Computed values

NbTiSiGe3 [C2]
functional: SCAN
electronic density of states near the Fermi level (within about 0.2 eV): 0.321 states/eV per atom

HgGaCl4 [P-1]
functional: LDA
lowest zone-centre optic mode frequency (negative when imaginary): 24.59 1/cm

GaInBa6O10 [I-42m, tetragonal], +3% (001) biaxial strain, out-of-plane dimension fixed
functional: r2SCAN+D3(BJ)
electronic density of states near the Fermi level (within about 0.4 eV): 1.134 states/eV per atom
strain energy: 14.30 meV atom⁻¹
avg. in-plane stress (+ = tension): 4.040 GPa

CdGe2 [R-3m]
functional: r²SCAN
average volume per atom: 22 Å³/atom

TiZrS3Se [Cm, monoclinic]
functional: BEEF-vdW
remark: doubtful: the gap is so narrow that the bands may be crossed or inverted
computed bandgap: 0.1 eV

1T-palladium diselenide, [0001], [1-100] shear strain component = +0.75%
functional: r²SCAN
mean nearest-neighbor separation: 2.527 Å
min. Pd–1NN distance: 2.527 Å
longest Pd–X distance (X = first-shell neighbor): 2.528 Å

SnZn2 [Fm-3m, cubic]
functional: HSE06
c44: 14.46 GPa
ν_VRH: 0.418
isotropic aggregate V_P: 3.209 km s⁻¹
isotropic aggregate V_S: 1.207 km s⁻¹
θ_D from elastic constants: 145.6 K

In2O3 (diindium trioxide) [Pbcn, orthorhombic], under biaxial strain of +3% in the (010) plane
functional: PET-OMat-S (machine-learned potential)
remark: without LO-TO splitting
highest optical phonon frequency at Γ: 541 1/cm
experiment: unstrained In2O3 (cubic bixbyite, Ia-3): highest zone-centre phonon 636.2 cm⁻¹ (single crystal, 10 K, Raman spectroscopy)

CuAl2W [P4/mmm, tetragonal]
functional: PBEsol
c13: 124.4 GPa
c33: 205.0 GPa
c44: 70.06 GPa
free-carrier plasma energy averaged over all directions: 6.616 eV
intraband plasma frequency ω_p (E ∥ ab): 6.715 eV
unscreened plasma frequency along c: 6.414 eV

TlAuMg4 [I422, tetragonal]
functional: r²SCAN
electronic density of states near the Fermi level (within about 0.2 eV): 0.319 states/eV per atom

zinc blende gallium monoarsenide, [111] axis strained by +3.6%, remaining dimensions unchanged
functional: SG4
remark: doubtful: the gap is so narrow that the bands may be crossed or inverted
computed bandgap: 0.1 eV
experiment: unstrained GaAs (F-43m): band gap 1.42 eV (300 K, bulk)

Zn3MgO4 [I-42m, tetragonal], uniaxially strained by +1% along [100]
functional: r²SCAN
strain energy: 0.207 meV atom⁻¹
tension-positive uniaxial stress: 0.616 GPa